Task: estimate the GGA-PBE result for Ag3Co in #187 (-1% (0001) biaxial strain).
Answer: total magnetic moment per atom 0.4 Bohr magnetons per atom

Q: What does GGA-PBEsol give for V3Te4 in #12?
A: The total magnetic moment per atom is 0.3 Bohr magnetons per atom.

Q: What does LAK give for Cr3NiPb4 in P-3m1?
A: The total magnetic moment per atom is 1.4 Bohr magnetons per atom.

Task: estimate the revTPSS result for MnBi (manganese bismuthide) in #194 (-2.25% equibiaxial strain in (11-20), other strain components zero).
Answer: total magnetic moment per atom 1.6 Bohr magnetons per atom
Experimentally, MnBi (P63/mmc) has a net moment of 2.05 μB/atom (at 5 K, by magnetometry, on a single crystal).

Task: estimate the DFT-LDA result for ilmenite-type manganese metastannate (+0.75% [1-100] uniaxial strain).
Answer: total magnetic moment per atom 0.0 Bohr magnetons per atom

Q: What does r²SCAN give for CoAg2SiO4 in #7?
A: The total magnetic moment per atom is 0.4 Bohr magnetons per atom.

Q: What does GGA-PBE give for Sn2AlGaMn2 in #99 (antiferromagnetic order between adjacent (110) planes)?
A: The total magnetic moment per atom is 0.0 Bohr magnetons per atom.

Q: What does TASK give for CdCl2-type nickelous chloride?
A: The total magnetic moment per atom is 0.7 Bohr magnetons per atom.

Task: estimate the r²SCAN result for YSmO2F2 in #160.
Answer: total magnetic moment per atom 0.8 Bohr magnetons per atom

Task: estimate the r²SCAN result for Al2YTiO6 in #123 (lattice parameters set to LuYAl2O6 values).
Answer: total magnetic moment per atom 0.1 Bohr magnetons per atom

Q: What does GGA-PBE give for L12 Ni3Ge (lattice parameters set to Ni3Mn values)?
A: The total magnetic moment per atom is 0.0 Bohr magnetons per atom.

Q: What does GGA-PBEsol give for HfFe2SrO6 in #123?
A: The total magnetic moment per atom is 0.5 Bohr magnetons per atom.

Q: What does GGA-PBEsol give for Cu2Br3 in #167?
A: The total magnetic moment per atom is 0.1 Bohr magnetons per atom.

Task: estimate the WC result for NiPt2Co2Fe5 in #123.
Answer: total magnetic moment per atom 1.8 Bohr magnetons per atom

Q: What does LDA (VWN) give for AgCo2 in #164 (lattice parameters set to Co2Pd values)?
A: The total magnetic moment per atom is 1.1 Bohr magnetons per atom.

Q: What does GGA-PBE give for fcc cobalt metal?
A: The total magnetic moment per atom is 1.6 Bohr magnetons per atom.
As measured, Co (Fm-3m) has a saturation moment per atom of 1.7 μB (fcc, bulk phase value).

Task: estimate the GGA-PBE result for a two-dimensional crystal of VHfS4 (uniaxial ΔL/L0 = +1.6% along the in-plane direction orthogonal to a shortest lattice vector).
Answer: total magnetic moment per atom 0.2 Bohr magnetons per atom

Task: estimate the DFT-LDA result for Fe2CO in #166 (FM state).
Answer: total magnetic moment per atom 0.9 Bohr magnetons per atom

Q: What does DFT-LDA give for 1T-chromium ditelluride (lattice parameters set to RhTe2 values)?
A: The total magnetic moment per atom is 0.8 Bohr magnetons per atom.
When unstrained CrTe2 (P-3m1) is measured, the saturation moment per atom is 0.5667 μB.

Task: estimate the r²SCAN result for WMnSrBaO6 in #216 (P = 8 GPa) (remark: doubtful: the k-mesh, or the interpolation on it, may be too coarse).
Answer: total magnetic moment per atom 0.4 Bohr magnetons per atom

Task: estimate the HSE03 result for rutile-type manganous fluoride (+3.6% (001) biaxial strain) (remark: not the ground state).
Answer: total magnetic moment per atom 1.7 Bohr magnetons per atom

Task: estimate the GGA-PBE result for CoCu7 in #47.
Answer: total magnetic moment per atom 0.2 Bohr magnetons per atom

Q: What does GGA-PBE give for Ag2Au8Ni5 in #58?
A: The total magnetic moment per atom is 0.0 Bohr magnetons per atom.

Task: estimate the GGA-PBEsol result for AlRuCe2O6 in #123 (P = 5 GPa).
Answer: total magnetic moment per atom 0.1 Bohr magnetons per atom